DFT results

IrRh2Ni (space group P4mm, #99); r²SCAN; V/N: 13.1 Å³ per atom
PdNi5Ti6 (space group C2/m, #12); r²SCAN; V/N: 13.8 Å³ per atom
Ga3MgSc2 (space group Fmmm, #69); r²SCAN; V/N: 18.5 Å³ per atom
OsK4O4 (space group I4/m, #87); r²SCAN; V/N: 18.1 Å³ per atom
Ag4Ba2SbAs3 (space group P-4m2, #115); r²SCAN; V/N: 24.4 Å³ per atom
CrAm3N5 (space group I4/mcm); r²SCAN; V/N: 13.2 Å³ per atom
IrMnLi2O6 (space group C2, #5); r²SCAN+U; V/N: 10.4 Å³ per atom
CrFr4S4 (space group P42/nmc, #137); r²SCAN+rVV10; V/N: 37.2 Å³ per atom
RaZnCO3F2 (space group P63/m, #176); r²SCAN; V/N: 13.2 Å³ per atom
Zn3AuPtNiZr3 (space group P-6, #174); r²SCAN; V/N: 17.0 Å³ per atom
Ba3TmRu2O9 (space group P63/mmc); r²SCAN; V/N: 14.3 Å³ per atom [experiment: volume 14.37 Å³/atom (diffraction)]
Au2YGe (space group Cmcm, #63); r²SCAN; V/N: 19.8 Å³ per atom